Computed values

PET-MAD-S 1.6 (machine-learned potential) predicts that Sr3BaSSe3 (Pmmm) has a V/N of 31.4 Å³ per atom.
PBEsol predicts that Na3Ba3AsSb2 (P-62m) has a Debye temperature Θ_D from the average sound velocity of 216.1 K.
rSCAN gives Al2O3 (aluminum(III) oxide) (P63/mmc) a V/N of 9.0 Å³ per atom. Experiment gives Al2O3 (R-3c) a volume of 8.50 Å³/atom (diffraction).
r²SCAN gives ZnMgSSe (R3m) a κ_l,avg (300 K) of 16.80 W m-1 K-1, a lattice contribution to the thermal conductivity normal to the c axis at 300 K of 18.45 W m-1 K-1, a c-axis phonon thermal conductivity κ_ph at T = 300 K of 13.48 W m-1 K-1 and a direction-averaged lattice contribution to the thermal conductivity at 300 K with every element isotopically pure of 17.70 W m-1 K-1.